CIP (#59) | PET-OMat-S+D3(BJ) (machine-learned potential) | incompressibility: 7 GPa
Hf₂Pd₂GaBi (#115) | vdW-DF3-opt1 | lowest zone-center optical phonon frequency (negative if imaginary): 86.80 cm^-1
Ge₄Sn₄S₂Te₅Se (#10) | HSE06 hybrid DFT | calculated electronic band gap: 0.00 eV
SnO₂ (#122) | rev-vdW-DF2 | average volume per atom: 21.7 Å3/atom [observed: SnO2 (P42/mnm): volume 11.92 Å³/atom (diffraction)]
Xe (Im-3m), at 1 GPa | QSGW | calculated electronic band gap: 9.94 eV [observed: Xe (Fm-3m) at ambient pressure: band gap 9.28 eV (experimental value quoted from Haensel et al.)]
Fe3Pt4Ga (Pmmm) | DFT-LDA (remark: without LO-TO splitting) | highest-frequency Γ mode without LO–TO splitting: 248 cm^-1
TiPtO₄ (#44) | SCAN+rVV10 | formation energy from the elements: -2.11 eV per atom
NpF3 (P63/mmc) | r2SCAN meta-GGA | formation energy from the elements: -4.07 eV per atom
Al2CF2 (R-3m) | TASK | electron effective mass: 0.54 m_0
Hf₂ZnC (#63) | r2SCAN meta-GGA | unit-cell edge length a: 3.252 Å | unit-cell parameter b: 17.08 Å | unit cell dimension c: 4.489 Å | theoretical density: 11.57 g cm⁻³ | average nearest-neighbor distance: 2.342 Å
BaSrHf₂O₆ (#123) | r2SCAN meta-GGA | formation energy from the elements: -3.74 eV per atom
Pb₇S₅Se₂ (#12) | HSE06 hybrid DFT | calculated electronic band gap: 0.82 eV